{"compound": "CdIn2", "system": "(001) slab, slab thickness ca. 8 Å, Miller indices {111} in the underlying cubic lattice, Ga substitution at the outermost In positions", "method": "GGA-PBEsol", "E_vac − E_F [eV]": 4.33}
{"compound": "tetragonal sodium iron arsenide (NaFeAs)", "space_group": "P4/nmm, no. 129", "system": "(100) face, slab thickness = 7.7 Å", "method": "LDA", "remark": "doubtful", "E_vac − E_F [eV]": 3.43, "experimental value": "NaFeAs (P4/nmm): work function = 2.45 eV (on the (001) face, by laser photoemission, on a cleaved crystal)"}
{"compound": "3R-tantalum disulfide", "space_group": "R3m, no. 160", "system": "atomically thin sheet, 2-layer", "method": "WC", "E_vac − E_F [eV]": 6.01, "experimental value": "TaS2 (P63/mmc): work function = 5.6 eV"}
{"compound": "Ga3Sn", "system": "(010) film, about 8 Å thick (on the ordered crystal's own axes), with Ge for the outermost Sn", "method": "GGA-PBE", "E_vac − E_F [eV]": 4.39}
{"compound": "C11b molybdenum digermanide(101) surface", "system": "slab thickness = 15.5 Å", "method": "GGA-PBEsol", "E_vac − E_F [eV]": 4.86}
{"compound": "orthorhombic PtIrSi2(100) surface", "space_group": "Pmn21, no. 31", "system": "slab thickness = 5.3 Å", "method": "GGA-PBEsol", "E_vac − E_F [eV]": 4.93}
{"compound": "trigonal Co2NiSi6(10-10) surface", "space_group": "P-3m1, no. 164", "system": "slab thickness = 9.9 Å", "method": "GGA-PBE", "E_vac − E_F [eV]": 4.94}
{"compound": "monoclinic AgAl3(010) surface", "space_group": "C2/m, no. 12", "system": "slab thickness = 8.9 Å", "method": "PBE+D3(BJ)", "E_vac − E_F [eV]": 4.09}